Al3 Ge2 Mg3 Pd1 (P-62m) was studied in PET-OMat-S (machine-learned potential), where its C44 equals 32.61 GPa, its Poisson's ratio (Hill) equals 0.308, its v_L (polycrystal) equals 5.299 km s⁻¹, its S-wave velocity of the polycrystalline material equals 2.790 km s⁻¹ and its elastic-constant Debye temperature T_D equals 354.0 K.

Within r²SCAN, Ag1 In1 Zr2 (P4/mmm) is found to have a near-Fermi-level density of states (DOS, window half-width ≈ 0.4 eV) of 0.762 states/eV per atom.

Within HISS, a neutral vacancy on the Au sublattice (next to 1 In and 8 Mg) in Au2 In1 Mg3 (Pmc21) (24 atoms per supercell) (remark: doubtful) is found to have a near-Fermi-level density of states (DOS, window half-width ≈ 0.4 eV) of 0.258 states/eV per atom.

Au5 In1 Y4 (P4/mmm) was studied in SCAN+rVV10, where its near-Fermi-level density of states (DOS, window half-width ≈ 0.4 eV) equals 0.501 states/eV per atom.

Within r²SCAN, the (100) surface plane of Ga1 Se1 Zr1 (P4/nmm) (film thickness 5.5 Å) is found to have a work function Φ of 4.0 eV.

A neutral N vacancy (site 2 of 3) in Mg3MoN4 (C2/m) (48-atom cell) was studied in r²SCAN, where its average outward relaxation of the first-neighbor shell around the defect equals -0.001 Å and its largest host-atom relaxation distance equals 0.196 Å.

A Se-on-Te substitution (site 1 of 3) in S4 Te3 Zn7 (R3m) (1 in every 9 substituted) was studied in r2SCAN+rVV10 (remark: doubtful: it includes the strain energy of another functional's geometry), where its energy of substitution equals -0.9 eV.

Within PBEsol, the (110) surface plane of Ca2 Hf3 O8 (C2/m) (film thickness 5.5 Å) is found to have a surface energy of 1.2 J/m2.

A Ti-on-vanadium substitution in Mo2 S4 V1 (P-1) (1 in every 4 substituted) was studied in r²SCAN, where its spin polarization P close to the Fermi level equals -13.69 %, its net spin magnetic moment per cell equals 1.011 μ_B and its maximum spin magnetic moment on a single atom equals 2.068 μ_B.

Within HSE06@PBE, Bi1 Na3 O4 (P2/c) is found to have a theoretical minimum direct band gap of 2.715 eV. When it is measured, the band gap is 2.61 eV (monoclinic, powder).

Within r²SCAN, a Sn-on-P substitution in Be2 N3 P1 (Cmc21) (1 in every 6 substituted) is found to have an a-axis lattice constant of 8.525 Å, a b-axis length of 4.937 Å, a lattice constant c of 4.652 Å, an average of the 4 shortest interatomic distances from the doping site of 1.980 Å and a ΔV/V (per-atom volumes) of 4.445 %.

Within HSE06, As1 S2 Se3 Zr4 (C2/m) (remark: doubtful: it includes the strain energy of another functional's geometry) is found to have a formation enthalpy of -1.5 eV atom⁻¹.

The (110) surface plane of Cu3 Sc1 Y2 (P4/mmm) (film thickness 9.5 Å) was studied in r²SCAN, where its average distance from each atom to its closest neighbor equals 2.718 Å, its slab thickness between the outermost nuclei equals 7.485 Å and its smallest interatomic separation equals 2.589 Å.

The (11-20) surface of Cu4Al3 (R3m) (4.1 Å film) was studied in r²SCAN, where its work function Φ equals 4.4 eV.

Within PBEsol, a neutral Pd antisite on the Sc site in Pd1 Pt1 Sc2 (Fm-3m) (32 atoms per supercell) is found to have a near-Fermi-level density of states (DOS, window half-width ≈ 0.4 eV) of 0.598 states/eV per atom.

Sc5Te3 (P63/mcm) was studied in HSE06, where its near-Fermi-level density of states (DOS, window half-width ≈ 0.4 eV) equals 0.625 states/eV per atom.

Within PBEsol+D3(BJ), the (100) surface plane of copper germanium selenide (Cmc21) (film thickness 11.7 Å) (remark: doubtful: it includes the strain energy of another functional's geometry) is found to have a surface energy of 0.6 J/m2.

An Al-on-B substitution in B1 Hf4 In2 N1 (P-3m1) (1 in every 4 substituted) was studied in HSEsol, where its near-Fermi-level density of states (DOS, window half-width ≈ 0.4 eV) equals 0.341 states/eV per atom.

Within PBEsol, a (110) film of K2NaZnF6 (about 9 Å thick, with Cl for the outermost F) is found to have a near-Fermi-level density of states (DOS, window half-width ≈ 0.2 eV) of 0.118 states/eV per atom.

Within PBEsol, a sheet of F2 O1 Re1 is found to have a work function Φ of 6.9 eV.

Within r²SCAN, a Zr-on-Ca substitution in Au1 Ca2 Si3 Zn4 (P-4m2) (1 in every 8 substituted) is found to have a near-Fermi-level density of states (DOS, window half-width ≈ 0.4 eV) of 0.244 states/eV per atom.

dimanganese boride (Fddd) was studied in PBEsol+DMFT, where its maximum dynamically screened moment of a d shell in the paramagnetic state equals 0.372 μ_B, its largest instantaneous d-shell moment m_inst equals 1.977 μ_B and its quasiparticle mass renormalization equals 1.471.

Fe2 Ir8 Ru1 (C2/m) was studied in LDA (remark: not the ground state), where its theoretical band gap equals 0.0 eV.

Within LDA, Ag1 Al1 Au1 Hg1 Sc4 (C2/m) (remark: doubtful: it includes the strain energy of another functional's geometry) is found to have an E_mix (ref. Sc4Ag2HgAl and Sc4Au2HgAl, both R-3m) of -2.120 meV atom⁻¹.

Within PET-OMAD-S (machine-learned potential), an Al-on-Ge substitution (site 1 of 3) in Cu1 Ge4 Ir3 Sr2 (C222) (1 in every 12 substituted) is found to have an energy of substitution of -0.2 eV.

Er1 Tl1 (Pm-3m) was studied in PBEsol+SOC, where its net magnetic moment μ equals 1.1 μ_B/atom.

Ba2HfS2Se2 (I4/mmm) was studied in sX-LDA, where its CBM effective mass equals 0.26 m_0.

Within PBEsol, a neutral Mg-on-Cd antisite (site 2 of 5) in MgCd5HgTe7 (P1) (28-atom cell, from the pure elements) is found to have an energy of formation of -0.9 eV.

Ir on a lattice site in α-cobalt (P63/mmc) (1 in every 36 substituted) was studied in PET-OMat-S (machine-learned potential), where its energy of substitution equals 0.1 eV.

C1 Se1 Sn1 Zn1 (I212121) was studied in PET-OMat-S (machine-learned potential), where its arithmetic mean of the Voigt and Reuss shear moduli equals 38.37 GPa, its polycrystalline Young's modulus (Hill) equals 97.85 GPa and its Poisson's ratio (Hill) equals 0.275.

A Pd-on-Rh substitution in Co1 Rh4 V4 (I4/mmm) (1 in every 12 substituted) was studied in r²SCAN, where its energy of substitution equals 0.6 eV.

Ba2 Nb2 O8 Sr1 (R-3m) was studied in SevenNet-l3i5+D3(BJ) (machine-learned potential) (remark: doubtful: the cell and its end members may not have kept one structure), where its E_mix (ref. Ba3Nb2O8 and Sr3Nb2O8, both R-3m) equals 17.80 meV atom⁻¹.